{"formula": "VRbCs2F6", "sg": "R-3m, rhombohedral", "xc": "r2SCAN+U", "volume [Å^3/atom]": 20}
{"formula": "Ca3RhN3", "sg": "Cmcm", "xc": "r2SCAN", "volume [Å^3/atom]": 16}
{"formula": "Ni3MnCa2As4", "sg": "P-4m2, tetragonal", "xc": "r2SCAN", "volume [Å^3/atom]": 17}
{"formula": "Rb3Pa2S5Br2", "sg": "I4/mmm", "xc": "r2SCAN+rVV10", "volume [Å^3/atom]": 32}
{"formula": "Cu2NaRb3F9", "sg": "P-3m1, trigonal", "xc": "r2SCAN", "volume [Å^3/atom]": 14}
{"formula": "Ni2TiHf2", "sg": "Immm, orthorhombic", "xc": "r2SCAN", "volume [Å^3/atom]": 16}
{"formula": "Ba2IrAl2", "sg": "R-3m", "xc": "r2SCAN", "volume [Å^3/atom]": 32}
{"formula": "Al2Ru3Ti", "sg": "P4/mmm, tetragonal", "xc": "r2SCAN", "volume [Å^3/atom]": 14}
{"formula": "MoLiCs2Br6", "sg": "Fm-3m, cubic", "xc": "r2SCAN+U+rVV10", "volume [Å^3/atom]": 31}
{"formula": "NpNiBaS3", "sg": "Cmcm, orthorhombic", "xc": "r2SCAN", "volume [Å^3/atom]": 23}
{"formula": "Am2FrF8", "sg": "C2/m, monoclinic", "xc": "r2SCAN", "volume [Å^3/atom]": 17}
{"formula": "Au5AgY6", "sg": "Cmmm, orthorhombic", "xc": "r2SCAN", "volume [Å^3/atom]": 23}
{"formula": "RbSnBr2F", "sg": "P21/m", "xc": "r2SCAN+rVV10", "volume [Å^3/atom]": 28}
{"formula": "CuVP2S6", "sg": "P1", "xc": "r2SCAN+rVV10", "volume [Å^3/atom]": 20}
{"formula": "Al6MoTi", "sg": "P4/mmm, tetragonal", "xc": "r2SCAN", "volume [Å^3/atom]": 15}
{"formula": "FeTi6S2", "sg": "P-62m, hexagonal", "xc": "r2SCAN", "volume [Å^3/atom]": 14}
{"formula": "Sn3Ni2Ca3", "sg": "C2/m, monoclinic", "xc": "r2SCAN", "volume [Å^3/atom]": 24}
{"formula": "Ga2In6Mg", "sg": "Immm, orthorhombic", "xc": "r2SCAN", "volume [Å^3/atom]": 24}
{"formula": "AuPuP2O8", "sg": "C2/m, monoclinic", "xc": "r2SCAN", "volume [Å^3/atom]": 17}
{"formula": "BiTeO3F", "sg": "Pca21, orthorhombic", "xc": "r2SCAN", "volume [Å^3/atom]": 15}
{"formula": "MnRb3F7", "sg": "P4/mbm, tetragonal", "xc": "r2SCAN+U", "volume [Å^3/atom]": 17, "measured": "volume = 17.35 Å³/atom (diffraction)"}
{"formula": "yttrium(III) sulfate", "sg": "Pbcn, orthorhombic", "xc": "r2SCAN", "volume [Å^3/atom]": 16, "measured": "volume = 15.91 Å³/atom (diffraction)"}
{"formula": "MnRa2B6O12", "sg": "R-3, rhombohedral", "xc": "r2SCAN+U", "volume [Å^3/atom]": 12}
{"formula": "Al6Ir5", "sg": "Immm, orthorhombic", "xc": "r2SCAN", "volume [Å^3/atom]": 14}